| formula | space group | case | method | remark | calculated band gap [eV] | lab value |
|---|---|---|---|---|---|---|
| LiNb2AgO6 | R32 | +1% uniaxial strain along [0001] | HSE06@PBE | - | 3.33 | - |
| GeSi3 | P-4m2 | - | PBE0@PBE | - | 1.47 | - |
| GeSi9 | R3m | - | DFT (PBE) | - | 0.56 | - |
| GaAl3O6 | Cm | +1.6% uniaxial strain along [001] | DFT (PBE) | - | 3.83 | GaAl3O6 (alloy, R-3c): band gap = 7.88 eV (film, XPS energy-loss onset) |
| GaInSe2 | I222 | +3.6% biaxial strain parallel to (001) | HSE06 hybrid DFT | - | 0.69 | - |
| Cu2CdSnTe4 | I-42m | - | PBE+D3 | - | 0.00 | - |
| CsRbMnCl4 | I4mm | spins alternating (001) planes | DFT (PBE) | - | 1.41 | - |
| Ge2SbBiTe5 | P3m1 | - | rSCAN | - | 0.41 | - |
| AlInN2 | P3m1 | +1.5% strain along the [0001] axis, no transverse cell relaxation | GW (G0W0@PBE) | - | 1.52 | Al0.5In0.5N (alloy, wurtzite, P63mc): optical gap = 2.56 eV (film, sputtered on sapphire, degenerate n-type 10^20-10^21 cm-3, Burstein-Moss shifted) |
| N4Nb3Ru | P3m1 | - | DFT (PBEsol) | - | 0.00 | - |
| LaI2 | - | sheet, +3.2% biaxial strain in its plane | PW91 | - | 0.00 | - |
| LaAgO2 | R-3m | - | MS2 | - | 2.99 | - |
| AlSb (aluminum antimonide) | Cm | initial space group Cm | r2SCAN meta-GGA | - | 0.00 | AlSb (zincblende, F-43m): band gap = 1.65 eV |
| HfS8Zr3 | P1 | - | PBE0@PBE | - | 2.42 | - |
| Cd5S4Se | R3m | - | r2SCAN meta-GGA | - | 1.10 | - |
| Mo2S5Se3W2 | P3m1 | +2.4% biaxial strain parallel to (0001) | GFN1-xTB (tight binding) | doubtful: it relaxed to a cell whose proportions differ from the given one's by over 8% | 0.33 | - |